Computed values

InPt2Cr (P4/mmm) by LDA -> largest spin moment on one atom 3.347 μB
MoNiF6 (R-3), [0001] axis strained uniaxially by +1.2% by LDA+U -> largest spin moment on one atom 1.696 μB
CuS2C2O6F6 (P-1) by r²SCAN+D3(BJ) -> largest spin moment on one atom 0.743 μB
dibarium ferrite (P4/mmm), ++−− spin pattern by GGA-PBEsol -> largest spin moment on one atom 3.092 μB, density of states within about 0.4 eV of the Fermi level 0.467 states/eV per atom [measured: BaFeO2.5 (monoclinic vacancy-ordered perovskite, P21/c): ordered moment 3.8 μB (for Fe, 300 K, neutron powder diffraction)]
Pt3NiSrS5O3 (Cm) by HSE -> largest spin moment on one atom 1.565 μB
americium oxychloride (P4/nmm) by GGA-PBEsol -> largest spin moment on one atom 5.333 μB
FeBaS2O8 (P-3m1), [0001] axis strained uniaxially by -0.75% by HSE -> largest spin moment on one atom 3.648 μB, energy relative to the unstrained cell 0.150 meV/atom, uniaxial stress, positive in tension -0.440 GPa
NiCoCl6 (P-31m), [0001] axis strained uniaxially by +3% by rev-vdW-DF2+SOC -> largest spin moment on one atom 0.760 μB, largest orbital moment on one atom, in size 0.062 μB
CuS2O7 (P-1) by B3PW91 -> largest spin moment on one atom 0.797 μB
Pb4Mn (Fmmm) by r²SCAN (remark: not the ground state) -> largest spin moment on one atom 3.932 μB
K2Li2RhO4 (C2/m) by r²SCAN -> largest spin moment on one atom 0.604 μB
NiUSr2O6 (Fm-3m) by LDA+U -> largest spin moment on one atom 1.603 μB